Simulation summary

Compound; Symmetry; Functional; Remark; Result; experimental value
USbO₅; Pmma, No. 51; DFT (PBE); -; "largest local moment 0.76 μB; saturation magnetisation μ_0M_s 0.00 T; spin polarization ratio at the Fermi energy (absolute value) 0.0 %; energetic preference for ferromagnetism over the lowest-lying alternative ordering -2 meV per magnetic atom"; -
K₂EuIO₆; Fm-3m, No. 225; r2SCAN meta-GGA; the magnetic order is undecided; "largest local moment 5.93 μB; saturation magnetisation μ_0M_s 0.48 T; energetic preference for ferromagnetism over the lowest-lying alternative ordering 1 meV per magnetic atom"; -
KEu₂InS₄; I-42m, No. 121; r2SCAN+rVV10; -; "largest local moment 6.86 μB; saturation magnetisation μ_0M_s 0.85 T; energetic preference for ferromagnetism over the lowest-lying alternative ordering 2 meV per magnetic atom"; -
UGeP; P4/nmm, No. 129; r2SCAN meta-GGA; -; "largest local moment 1.75 μB; saturation magnetisation μ_0M_s 0.00 T; spin polarization ratio at the Fermi energy (absolute value) 0.0 %; energetic preference for ferromagnetism over the lowest-lying alternative ordering -13 meV per magnetic atom"; -
CrO(PO₄); P4/n, No. 85; r2SCAN+U+rVV10; -; "largest local moment 0.83 μB; saturation magnetisation μ_0M_s 0.15 T; energetic preference for ferromagnetism over the lowest-lying alternative ordering 1 meV per magnetic atom"; -
VMoCr₂Ge; R3m, No. 160; r2SCAN meta-GGA; -; "largest local moment 2.14 μB; saturation magnetisation μ_0M_s 0.00 T; spin polarization ratio at the Fermi energy (absolute value) 0.0 %"; -
Cu3(NH3)4Br4; I4/m; r2SCAN meta-GGA; the magnetic order is undecided; "largest local moment 0.63 μB; saturation magnetisation μ_0M_s 0.00 T; energetic preference for ferromagnetism over the lowest-lying alternative ordering 0.0 meV per magnetic atom"; -
CrF3; Pm-3m; r2SCAN+U; -; "largest local moment 2.39 μB; saturation magnetisation μ_0M_s 0.00 T; energetic preference for ferromagnetism over the lowest-lying alternative ordering -60 meV per magnetic atom"; CrF3 (R-3c): ordered moment 3 μB (for Cr, 4.2 K)
Nb3I8; P3m1; r2SCAN+D4; -; "largest local moment 0.20 μB; saturation magnetisation μ_0M_s 0.00 T; energetic preference for ferromagnetism over the lowest-lying alternative ordering -3 meV per magnetic atom"; -
Heusler Ni₂MnSb; Fm-3m, No. 225; r2SCAN meta-GGA; -; "largest local moment 3.86 μB; saturation magnetisation μ_0M_s 0.92 T; spin polarization ratio at the Fermi energy (absolute value) 20 %"; saturation moment per atom 0.8175 μB (low-temperature magnetization)
Na5Fe2Au3O10; C2/m; r2SCAN+U; the magnetic order is undecided; "largest local moment 3.89 μB; saturation magnetisation μ_0M_s 0.00 T; energetic preference for ferromagnetism over the lowest-lying alternative ordering -1 meV per magnetic atom"; -
NiFeV₂O₈; P1, No. 1; r2SCAN+U; -; "largest local moment 3.94 μB; saturation magnetisation μ_0M_s 0.00 T; energetic preference for ferromagnetism over the lowest-lying alternative ordering -5.6 meV per magnetic atom"; -
MnFeO₂; Fdd2, No. 43; r2SCAN+U; -; "largest local moment 3.97 μB; saturation magnetisation μ_0M_s 0.00 T; energetic preference for ferromagnetism over the lowest-lying alternative ordering -150.2 meV per magnetic atom"; -
BiCrO₄; I4₁/a, No. 88; r2SCAN+U; the magnetic order is undecided; "largest local moment 0.84 μB; saturation magnetisation μ_0M_s 0.15 T; spin polarization ratio at the Fermi energy (absolute value) 100 %; energetic preference for ferromagnetism over the lowest-lying alternative ordering 2 meV per magnetic atom"; -
Na₂Ti₂Bi₂O; I4/mmm, No. 139; r2SCAN meta-GGA; -; "largest local moment 0.58 μB; saturation magnetisation μ_0M_s 0.00 T; spin polarization ratio at the Fermi energy (absolute value) 0.0 %; energetic preference for ferromagnetism over the lowest-lying alternative ordering -24 meV per magnetic atom"; -
HfZrTi4; P3m1; r2SCAN meta-GGA; the magnetic order is undecided; "largest local moment 0.81 μB; saturation magnetisation μ_0M_s 0.04 T; spin polarization ratio at the Fermi energy (absolute value) 7 %"; -
RbKPd2F6; P4/mmm; r2SCAN meta-GGA; -; "largest local moment 1.21 μB; saturation magnetisation μ_0M_s 0.00 T; energetic preference for ferromagnetism over the lowest-lying alternative ordering -379 meV per magnetic atom"; -
BaCrS₂; P4/nmm, No. 129; r2SCAN meta-GGA; -; "largest local moment 3.31 μB; saturation magnetisation μ_0M_s 0.00 T; spin polarization ratio at the Fermi energy (absolute value) 0.0 %; energetic preference for ferromagnetism over the lowest-lying alternative ordering -4 meV per magnetic atom"; -
Li₂CoO₂; I-4m2, No. 119; r2SCAN+rVV10; -; "largest local moment 2.37 μB; saturation magnetisation μ_0M_s 0.37 T; energetic preference for ferromagnetism over the lowest-lying alternative ordering -106 meV per magnetic atom"; -
GdMgNi₃Pt; R3m, No. 160; r2SCAN+rVV10; -; "largest local moment 7.08 μB; saturation magnetisation μ_0M_s 0.83 T; spin polarization ratio at the Fermi energy (absolute value) 38 %"; -
SrNi₃O₆; C2/m, No. 12; r2SCAN meta-GGA; -; "largest local moment 1.60 μB; saturation magnetisation μ_0M_s 0.00 T; energetic preference for ferromagnetism over the lowest-lying alternative ordering -8 meV per magnetic atom"; -
KVBr₃; P6₃/mmc, No. 194; r2SCAN meta-GGA; -; "largest local moment 2.49 μB; saturation magnetisation μ_0M_s 0.00 T; energetic preference for ferromagnetism over the lowest-lying alternative ordering -117 meV per magnetic atom"; -
BaMn₂N₂; I-4m2, No. 119; r2SCAN meta-GGA; -; "largest local moment 3.05 μB; saturation magnetisation μ_0M_s 0.00 T; spin polarization ratio at the Fermi energy (absolute value) 0.0 %; energetic preference for ferromagnetism over the lowest-lying alternative ordering -114 meV per magnetic atom"; -
CmH2; Fm-3m; r2SCAN meta-GGA; -; "largest local moment 6.39 μB; saturation magnetisation μ_0M_s 0.00 T; spin polarization ratio at the Fermi energy (absolute value) 0.0 %; energetic preference for ferromagnetism over the lowest-lying alternative ordering -31.5 meV per magnetic atom"; -